Computed values

| Compound | Space group | System | Theory | Ionization potential [eV] | measured |
|---|---|---|---|---|---|
| Bi2Fe4O9 | Pbam | (100) surface, ending in Bi over FeO, from the bulk band edges | HSE06 | 5.55 | - |
| SnTe2S6 | C2/m | (20-1) surface, ending in 2 S over S, from the bulk band edges | r2SCAN+rVV10 | 6.07 | - |
| lutetium copper oxide (LuCuO2) | R-3m, No. 166 | (11-20) surface, LuCuO2 termination above LuCuO2, from the bulk band edges | HSE06 | 4.88 | - |
| mercury tin selenide (Hg2SnSe4) | I-4, No. 82 | (1 1 0) surface, a half layer of Se termination above Se and HgSn, from the bulk band edges | HSE06 | 6.33 | - |
| hcp yttrium(III) hydride | P63cm, No. 185 | (10-10) surface, H termination above YH, H and YH3, from the bulk band edges | r²SCAN | 2.89 | - |
| K3O(NO2) | I4cm, No. 108 | (1 1 0) surface, K termination above K2O2, from the bulk band edges | r²SCAN | 2.36 | - |
| silver indium telluride (AgIn5Te8) | P-42m, No. 111 | (1 0 1) surface, 2 Te termination above 2 In, from the bulk band edges | r2SCAN+rVV10 | 5.35 | - |
| SbF5 | C2/c | (510) surface, ending in F (out of 5 F) over 2 F (out of 5 F), 3 F (out of 5 F), 2 Sb, 4 F (out of 5 F) and 5 F, from the bulk band edges | r2SCAN+rVV10 | 10.99 | - |
| Y2GeO5 | C2/c | (20-1) surface, ending in O over O, from the bulk band edges | r²SCAN | 6.81 | - |
| barium lanthanum indium telluride (Ba2LaInTe5) | Cmc21, No. 36 | (0 1 0) surface, LaTe termination above Te, from the bulk band edges | HSE06 | 5.14 | - |
| magnesium cadmium telluride (Mg3CdTe4) | P-4m2, No. 115 | (0 0 1) surface, a half layer of Cd termination above Te, from the bulk band edges | HSE06 | 6.01 | - |
| strontium calcium oxide (Sr3CaO4) | Cmmm, No. 65 | (2 0 1) surface, Sr3CaO4 termination above Sr3CaO4, from the bulk band edges | HSE06 | 4.63 | - |
| C12H12Cl4Cu2N6 | C2/c | (001) surface, ending in H over CH, H (out of CuH), C (out of C2H), C, Cl, N, C (out of CCl), CH (out of C2H), Cu (out of CuH), C and NH2Cl, from the bulk band edges | HSE06 | 5.90 | - |
| silver tantalum fluoride (AgTa2F12) | P-1, No. 2 | (1 0 0) surface, F termination above 2 F, from the bulk band edges | HSE06 | 11.00 | - |
| ST12 germanium | - | (1 0 0) surface, Ge termination above Ge, Ge and Ge, from the bulk band edges | HSE06 | 4.95 | Ge (Fd-3m): ionisation energy = 4.8 eV (vacuum-cleaved surface) |
| lithium aluminium chloride | P21/c, No. 14 | (1 0 0) surface, Cl termination above Cl and Al, from the bulk band edges | HSE06 | 9.60 | - |
| C40 CrSi2 | P6222 | (10-11) surface, ending in half a plane of Si over Si, from the bulk band edges | HSE06 | 4.64 | - |
| cadmium beryllium telluride (Cd4BeTe5) | I-4, No. 82 | (1 1 0) surface, a half layer of Te termination above Cd, from the bulk band edges | HSE06 | 6.11 | - |
| barium scandium oxide (Ba3Sc2O6) | I4/mmm, No. 139 | (1 0 1) surface, ScO termination above O, from the bulk band edges | r²SCAN | 4.21 | - |
| SrGa2Sb2O7 | R32 | (01-12) surface, ending in half a plane of O over Sb, from the bulk band edges | HSE06 | 6.74 | - |
| lanthanum(III) molybdate | P-421m, No. 113 | (0 0 1) surface, O termination above Mo, from the bulk band edges | HSE06 | 9.73 | - |
| zinc indium fluoride (ZnInF3) | Cmcm, No. 63 | (0 4 1) surface, In termination above F, F and Zn, from the bulk band edges | r2SCAN+rVV10 | 4.72 | - |
| zinc phosphorus triselenide | R-3, No. 148 | (10-11) surface, Se termination above Zn, from the bulk band edges | r2SCAN+rVV10 | 5.69 | - |
| barium strontium zirconium oxide (BaSr3Zr4O12) | Pm, No. 6 | (0 1 0) surface, 2 O termination above 2 Zr, from the bulk band edges | r²SCAN | 5.80 | - |
| β-copper divanadate | C2/c, No. 15 | (0 0 1) surface, Cu termination above O, from the bulk band edges | r²SCAN | 6.97 | - |
| Ba2AlSbO6 | Fm-3m, No. 225 | (1 0 0) surface, a half layer of Ba2O2 termination above AlSbO4, from the bulk band edges | HSE06 | 5.24 | - |
| calcium pyrovanadate | P-1, No. 2 | (1 1 0) surface, 2 O termination above Ca, from the bulk band edges | HSE06 | 8.23 | - |
| Ge2Sb2Se5 | P-3m1, No. 164 | (01-13) surface, GeSbSe2 termination above Se, from the bulk band edges | r2SCAN+rVV10 | 4.42 | - |
| barium scandium oxide (Ba2Sc2O5) | C2/c, No. 15 | (1 0 -1) surface, Ba termination above 2 O, from the bulk band edges | r²SCAN | 3.68 | - |
| Ba4FeTaO8 | Cmmm | (041) surface, ending in BaO over half a plane of Fe and 2 O, from the bulk band edges | HSE06 | 4.00 | - |
| C10H12FeN6O2PdS4 | P-1 | (10-1) surface, ending in N (out of CHN) over half a plane of H, half a plane of C, H, C, H (out of CHN), HS and O, from the bulk band edges | HSE06 | 5.66 | - |
| stannous iodide | C2/m, No. 12 | (0 0 1) surface, I termination above Sn, from the bulk band edges | r2SCAN+rVV10 | 5.63 | SnI2 (C2/m): ionisation energy = 5.64 eV (film, UPS) |